Computed values

monoclinic CuNi4Se5 in C2/c, No. 15 | r²SCAN+rVV10 | net spin moment: 0.00 Bohr magnetons per atom
Ca3Zr4As3 in P4/nmm | r²SCAN (remark: the magnetic order is undecided) | net spin moment: 0.00 Bohr magnetons per atom
monoclinic LiV7As8 in C2/m, No. 12 | r²SCAN | net spin moment: 0.12 Bohr magnetons per atom
rhombohedral Ta2AsTe2 in R-3m, No. 166 | GGA-PBEsol | net spin moment: 0.00 Bohr magnetons per atom
tetragonal PtInSi2 in P4/nmm, No. 129 | r²SCAN | net spin moment: 0.00 Bohr magnetons per atom
orthorhombic CaZn2O3 in Pmn21, No. 31 | r²SCAN | net spin moment: 0.00 Bohr magnetons per atom
trigonal TiCu4As2P2 in P3m1, No. 156 | r²SCAN+rVV10 | net spin moment: 0.00 Bohr magnetons per atom
rhombohedral Y2Zn2TaN5 in R-3m, No. 166 | r²SCAN | net spin moment: 0.00 Bohr magnetons per atom
monoclinic Au3SeF in P21/c, No. 14 | r²SCAN+rVV10 | net spin moment: 0.00 Bohr magnetons per atom
L10 CoNi | r²SCAN | net spin moment: 1.29 Bohr magnetons per atom [experiment: CoNi (alloy, Fm-3m): saturation moment per atom = 1.235 μB (magnetic induction)]
orthorhombic InTa3N6 in Ibca, No. 73 | r²SCAN | net spin moment: 0.00 Bohr magnetons per atom
trigonal Co2Zr2TaN5 in P-3m1, No. 164 | r²SCAN | net spin moment: 0.00 Bohr magnetons per atom
orthorhombic GaNbWO6 in Cmmm, No. 65 | r²SCAN | net spin moment: 0.00 Bohr magnetons per atom
monoclinic AgMnSbO4F2 in P21/c, No. 14 | r²SCAN+U | net spin moment: 0.00 Bohr magnetons per atom
monoclinic Sr2FeRuO6 in C2/m, No. 12 | r²SCAN+U | net spin moment: 0.00 Bohr magnetons per atom
orthorhombic Ni2FeSe3 in Pmmn, No. 59 | r²SCAN+rVV10 | net spin moment: 0.00 Bohr magnetons per atom
triclinic Y4GaN5 in P1, No. 1 | r²SCAN | net spin moment: 0.00 Bohr magnetons per atom
orthorhombic SrGePN3 in Pna21, No. 33 | r²SCAN | net spin moment: 0.00 Bohr magnetons per atom
As2Se3 in C2/m | r²SCAN+D4 | net spin moment: 0.00 Bohr magnetons per atom
orthorhombic ScMn3Si in Pnma, No. 62 | r²SCAN | net spin moment: 0.00 Bohr magnetons per atom
HgNi3O4 in Pmmm | r²SCAN+U | net spin moment: 0.00 Bohr magnetons per atom
monoclinic BiOS in P2, No. 3 | r²SCAN+rVV10 | net spin moment: 0.00 Bohr magnetons per atom
trigonal In2CrO3 in P-3, No. 147 | r²SCAN+U (remark: the magnetic order is undecided) | net spin moment: 0.50 Bohr magnetons per atom
orthorhombic HfMnSn2 in Cmmm, No. 65 | r²SCAN | net spin moment: 0.00 Bohr magnetons per atom
tetragonal LaZrO2 in P-4m2, No. 115 | r²SCAN (remark: the magnetic order is undecided) | net spin moment: 0.07 Bohr magnetons per atom
monoclinic Co2Ni3In in P21/m, No. 11 | r²SCAN | net spin moment: 0.81 Bohr magnetons per atom
TlOsO4 in I41/amd | r²SCAN | net spin moment: 0.00 Bohr magnetons per atom
tetragonal Au2MoO4(CO2) in I-42m, No. 121 | r²SCAN+rVV10 | net spin moment: 0.00 Bohr magnetons per atom
trigonal AlF in P3, No. 143 | r²SCAN | net spin moment: 0.00 Bohr magnetons per atom
BaScF in I4/mmm | r²SCAN (remark: the magnetic order is undecided) | net spin moment: 0.33 Bohr magnetons per atom
tetragonal YCr2Si2 in I4/mmm, No. 139 | r²SCAN | net spin moment: 0.00 Bohr magnetons per atom
monoclinic Ni2MoO5 in Cc, No. 9 | r²SCAN+U | net spin moment: 0.00 Bohr magnetons per atom